crystal & symmetry & case & method & remark & result & experiment \\
\hline
sodium niobium sulfide Na$_{4}$Nb$_{2}$S$_{11}$ & No. 5 & (001)-oriented surface & DFT-r2SCAN & - & surface formation energy 0.15 J/m² & - \\
InAlP2 & I-42d & (102) surface & r²SCAN+rVV10 & - & surface formation energy 1.00 J/m² & - \\
palladium silver arsenide Pd$_{11}$Ag$_{24}$As & No. 8 & - & DFT-r2SCAN & - & theoretical bandgap energy 0.00 eV & - \\
Ba$_{4}$C$_{26}$F$_{5}$ & No. 174 & - & DFT-r2SCAN & - & mean surface energy of the equilibrium morphology 0.52 J/m²; area fraction of the dominant facet family in the Wulff shape 69 %; equilibrium crystal shape (ECS) flatness 9.94; elongation of the Wulff shape 1; sphericity of the Wulff shape 0.45 & - \\
tungsten boride W$_{2}$B$_{3}$ & No. 164 & - & DFT-r2SCAN & - & volume per atom 10.3 Å3/atom & - \\
MnCo$_{2}$ intermetallic & No. 139 & (110)-oriented surface, slab: large & DFT-r2SCAN & - & r²SCAN adsorption energy of C 1.20 eV; r²SCAN adsorption energy of O -1.28 eV; r2SCAN adsorption energy of C relative to that of O 2.48 eV & - \\
radium beryllium arsenide RaBe$_{2}$As$_{2}$ & No. 62 & - & DFT-HSE06 & - & theoretical bandgap energy 0.73 eV & - \\
strontium calcium cadmium sulfide SrCa$_{2}$CdS$_{4}$ & No. 65 & - & DFT-r2SCAN & - & shear modulus μ 35 GPa; Young's modulus 88 GPa & - \\
TmPt intermetallic & No. 194 & - & DFT-r2SCAN & - & E$_{form}$ -1.41 eV/atom & TmPt (Pnma): formation enthalpy -242 kJ/mol (powder, direct synthesis calorimetry) \\
FePt$_{2}$ intermetallic & No. 139 & neutral Fe-site vacancy (VFe), at the Fe-rich extreme & DFT-r2SCAN & - & E$_{f}$ 1.71 eV & - \\
BiSc3Ge6Te12 & P-1 & - & DFT-r2SCAN & - & bulk modulus B 30 GPa & - \\
MgHgSi2P4 & I-4 & (100) surface & DFT-r2SCAN & - & surface formation energy 1.01 J/m² & - \\
magnesium ruthenium nitride MgRuN$_{2}$ & No. 122 & - & DFT-HSE06 & - & E$_{form}$ -0.03 eV/atom & - \\
Mg$_{4}$SbTe$_{2}$Br & No. 121 & - & DFT-HSE06 & - & theoretical E$_{g}$^dir 2.47 eV; theoretical E$_{g}$ (with SOC) 2.27 eV & - \\
barium cadmium tungsten nitride BaCd$_{2}$WN$_{4}$ & No. 121 & - & DFT-HSE06 & - & theoretical E$_{g}$^dir 2.64 eV & - \\
samarium gallium nitride SmGaN & No. 129 & (210)-oriented surface & DFT-r2SCAN & - & surface formation energy 0.94 J/m² & - \\
GdAl23GeSi5O48 & Pm & - & DFT-r2SCAN & - & bulk modulus B 200 GPa & - \\
SrRhAl$_{4}$ intermetallic & No. 63 & - & DFT-r2SCAN & - & net magnetization 0.00 μ_B/atom & - \\
lithium copper gallium oxide LiCuGa$_{2}$O$_{4}$ & No. 4 & - & DFT-HSE06 & - & theoretical bandgap energy 1.51 eV & - \\
lithium platinum titanium oxide Li$_{2}$Pt$_{2}$Ti$_{2}$O$_{9}$ & No. 2 & - & DFT-r2SCAN & - & theoretical E$_{g}$^dir 1.94 eV & - \\
cadmium beryllium oxide Cd$_{3}$BeO$_{4}$ & No. 31 & H interstitial (H$_{i}$) & r²SCAN, against HSE06's band edges & - & H⁺ interstitial formation energy at the top of the valence band (chemical potential from H$_{2}$ gas) -1.34 eV & - \\
lithium cadmium tin sulfide Li$_{2}$CdSnS$_{4}$ & No. 20 & (110)-oriented surface & r²SCAN+rVV10 & - & ionization potential (semilocal DFT) 6.78 eV; EA (semi-local DFT) 4.26 eV & - \\
Ca4Bi2O & I4/mmm & - & the study of doping limits (r²SCAN+rVV10, against HSE06's band edges) & - & n-type Fermi-level pinning position below the conduction band edge -0.44 eV; p-type doping limit above the VBM -0.76 eV & - \\
K7La5H2O10 & C2/m & (001) surface & DFT-r2SCAN & may be polar & surface formation energy 0.57 J/m² & - \\